DFT results

Crystal & Symmetry & System & lab value & Functional & Result \\
\hline
Sc$_2$WRe$_3$ & P6$_3$/mmc & - & - & DFT-r2SCAN & atomic volume 17.4 Å³/atom \\
Tl2YScTe4 & R-3m & - & - & DFT-HSE06 & computed minimum vertical gap between the valence and conduction bands 1.17 eV; computed electronic band gap E$_g$ with SOC included 0.58 eV \\
Sc$_4$TaC$_4$I & P6$_3$/mmc & - & - & DFT-r2SCAN & magnetic moment 0.00 μB/atom \\
LiCdZnTe$_3$ & P$\bar{3}$m1 & - & - & r²SCAN+rVV10 & ρ 5.36 g/cm^3; energy of cohesion 2.51 eV per atom; density of states at the Fermi level 0.479 per eV per atom \\
Co$_2$TaAl & P6$_3$/mmc & - & Co2TaAl (phase not stated): saturation moment per atom 0.375 μB (at 4.2 or 5 K) & DFT-r2SCAN & magnetic moment 0.00 μB/atom \\
Cr$_2$Ge$_3$O$_{12}$ & I$\bar{4}$ & - & - & r²SCAN+rVV10 & atomic volume 15.6 Å³/atom \\
ZrNiGe & Pnma & (201) surface, no spin & - & DFT-r2SCAN & work function φ 3.80 eV \\
TiNiSi-type NbOsSi(013) surface & - & - & - & DFT-r2SCAN & surface formation energy 2.62 J m⁻² \\
Er4Os7Ge6 & Im-3m & - & - & DFT-r2SCAN & atomic volume 16.7 Å³/atom \\
LiScHf$_4$Zr$_{15}$O$_{39}$ & P1 & - & - & DFT-r2SCAN & modulus of elasticity in shear 94 GPa; Young's modulus E 242 GPa \\
CuInHfSe$_3$ & Cmcm & - & - & DFT-r2SCAN & modulus of elasticity in shear 23 GPa; Young's modulus E 57 GPa \\
Ca$_2$YAgTe$_4$ & I4/mmm & - & - & r²SCAN+rVV10 & formation energy from the elements -1.46 eV per atom \\
FeCoGaGe & F-43m & - & - & DFT-r2SCAN & ρ 8.95 g/cm^3; signed distance to the hull of all other phases (positive above) 213 meV/atom; energy of cohesion 3.98 eV per atom; density of states at the Fermi level 0.29 per eV per atom \\
α-zinc diphosphide & - & - & bulk modulus 62.91 GPa (listed as experimental) & DFT-r2SCAN & K$_0$ 77 GPa \\
silicon diselenide & I$\bar{4}$2d & - & - & G0W0 from r²SCAN, before the exciton & one-shot GW bandgap before subtracting the exciton binding energy 4.03 eV \\
La$_4$Si$_4$O$_{13}$ & P2$_1$ & - & - & DFT-r2SCAN & formation energy from the elements -3.40 eV per atom \\